Computed values

r²SCAN+rVV10 gives CaMnCl6 (C2) a heat of formation of -1.8 eV per atom.

PET-MAD-S 1.6 (machine-learned potential) predicts that the (001) surface of Ir8Pd (I4/mmm) (5.7 Å film) has a surface formation energy of 2.9 J m-2.

r²SCAN0 predicts that In2Te4S (C2/m) (remark: doubtful: it includes the strain energy of another functional's geometry) has an enthalpy of mixing ΔH$_{mix}$ from the C2/m end members In$_2$Te$_5$ and In$_2$S$_5$ of 141.3 meV/atom.

HSE06 gives a Pt atom occupying a Ge lattice site in alpha-cristobalite germanium(IV) oxide (1/8 substitution) a unit-cell parameter a of 5.077 Å, a lattice constant c of 7.651 Å, an avg. dopant–NN distance (4 neighbors) of 1.895 Å and a lattice volume change on a per-atom basis of 3.587 %.

r²SCAN gives the Ta-V-Rh-Ni compound Ta$_2$V$_4$RhNi (Pm, no. 6) a calculated density of 10.62 g/cm3, an avg. NN distance r$_{NN}$ of 2.471 Å, a unit-cell parameter a of 4.851 Å, a b-axis lattice constant of 4.806 Å, a lattice constant c of 4.878 Å and a β (conventional cell) of 90.29 °.

r²SCAN predicts that Ba$_2$LaFeO$_6$ (barium lanthanum iron oxide) (Fm-3m, no. 225) (remark: not the ground state) has a unit-cell parameter a of 8.391 Å.

Experiment gives MnAl3 (phase not stated) a band gap of 0 eV (metallic, no gap). PBEsol predicts that the Mn-Al compound MnAl$_3$ (Fmmm, no. 69) has a calculated electronic band gap of 0.0 eV.

optB88-vdW gives the TaWCN(11-20) surface (P-6m2, no. 187) (7.3-Å-thick slab) a workfunction of 4.8 eV.

In the lab, UTi2O6 (C2/m) shows a formation enthalpy of -2978 kJ/mol (for the composition U₀.₉₇Ti₂.₀₃O₆, at 298 K, by oxide melt solution calorimetry). MACE-MPA-0 (machine-learned potential) predicts that brannerite UTi$_2$O$_6$ has a heat of formation of -3.3 eV per atom.

r²SCAN predicts that Lu2Ge2O7 (C2/m) (remark: doubtful) has a harmonic average of the effective mass of holes over crystal directions of 2.743 m_0.

PBEsol predicts that the (10-10) face of Sc-Au-Cu-Zn compound Sc$_3$Au$_2$CuZn$_3$ (P-62m, no. 189) (12.2-Å-thick slab) has a workfunction of 3.7 eV.

PBEsol predicts that a Cl atom occupying a Se lattice site (site 1 of 5) in Hf$_3$ZrS$_3$Se$_5$ (P1, no. 1) (1/10 substitution) (remark: doubtful: it includes the strain energy of another functional's geometry) has a substitution energy of -0.7 eV.